[r2SCAN+rVV10] C4H12Cl2CoN20 (P4nc), at 16 GPa (remark: doubtful): effective mass of electrons = 2.51 m_e
[MACE-MPA-0 (machine-learned potential)] AlGaRh2Zr2 (P-6m2): minimum optical phonon frequency ω_min at the Γ point (imaginary modes negative) = 55.04 cm-1
[GGA-PBEsol] V2AgO6 (P-1), at 2 GPa: first-shell O bond distance (max.) = 2.036 Å, volume change = -15.74 %
[WC] CoRuZrHf (F-43m): average DOS within approximately ±0.2 eV of the Fermi level = 0.591 states/eV per atom, average vF = 3.950 10⁵ m/s, spin polarization ratio near the Fermi energy = 36.85 %, max. atomic spin moment ms = 0.980 Bohr magnetons
[SevenNet-0 (machine-learned potential)] CdAgCsSe2 (I-4m2): enthalpy of formation = -0.71 eV/atom
[PET-OMat-S (machine-learned potential)] CaFeC (P4/nmm): B0 = 44 GPa
[HSE] V3Se (I-42m) (remark: doubtful: it includes the strain energy of another functional's geometry): enthalpy of formation = -0.36 eV/atom
[GGA-PBEsol] Na2AlF6 (P-3m1), at 15 GPa: elastic stiffness coefficient c33 = 152.1 GPa, elastic stiffness coefficient c44 = 29.63 GPa, Poisson's ratio from the Hill-averaged bulk and shear moduli = 0.365, aggregate compressional wave velocity VP = 6.679 km/s, transverse acoustic velocity vT in polycrystalline form = 3.075 km/s, Debye temperature from elastic constants = 490.8 K
[GGA-PBEsol] HgCsCl3 (Pm-3m), on the lattice of CsPbCl3: aggregate compressional wave velocity VP = 2.147 km/s, transverse acoustic velocity vT in polycrystalline form = 1.223 km/s, Debye temperature from elastic constants = 123.2 K
[HSE] Bi2AgPd9 (P4/mmm), at 2 GPa: average DOS within approximately ±0.4 eV of the Fermi level = 0.373 states/eV per atom
[revPBE0] In5C3N (P63mc): calculated bandgap energy = 0.35 eV
[MACE-MPA-0 (machine-learned potential)] Al8Ni2PtIrAg4 (Fmm2): volume = 15.2 A^3/atom
[MACE-MPA-0 (machine-learned potential)] Co7Hf (P-6m2): B0 = 184 GPa
[TASK] InAlGa4Y2N8 (Amm2): effective mass of electrons = 0.24 m_e
[HSE] Al4CoRu3 (I4/mmm): average DOS within approximately ±0.2 eV of the Fermi level = 0.380 states/eV per atom
[TM] InCa8N4 (R-3m) (remark: doubtful: it includes the strain energy of another functional's geometry): enthalpy of formation = -0.64 eV/atom
[PBEsol+DMFT] Co4MoHf5 (P4/mmm): max. long-lived d moment (PM state) = 0.516 Bohr magnetons, largest instantaneous d-shell magnetic moment = 1.747 Bohr magnetons, quasiparticle mass enhancement = 1.635
[BEEF-vdW] In2SbAs (P-6m2): average DOS within approximately ±0.4 eV of the Fermi level = 0.516 states/eV per atom
[TASK] YHfNO2 (I212121): effective mass of electrons = 0.60 m_e
[r2SCAN+rVV10] KHCl2 (I4/mcm): effective mass of electrons = 0.42 m_e
[r²SCAN] CdS (R3m), at 1.5 GPa: volume = 24.8 A^3/atom [measured: CdS (F-43m) at ambient pressure: volume = 24.81 Å³/atom (diffraction)]
[r²SCAN] CuPd2Fe (I4/mmm), spins 90° spiral: net spin moment = 0.00 μB/atom
[HSE] ScB2 (Cmcm) (remark: doubtful: it includes the strain energy of another functional's geometry): enthalpy of formation = -0.37 eV/atom [measured: ScB2 (P6/mmm): formation enthalpy = -307 kJ/mol (298 K, solute-solvent drop calorimetry)]
[PET-OMat-S (machine-learned potential)] MgCo4Ga3 (R-3m): VRH shear modulus G = 82.10 GPa, Young's modulus (Voigt–Reuss–Hill average) = 209.3 GPa, elastic stiffness coefficient c11 = 280.4 GPa, elastic stiffness coefficient c12 = 102.2 GPa, elastic stiffness coefficient c13 = 81.16 GPa, elastic stiffness coefficient c33 = 303.2 GPa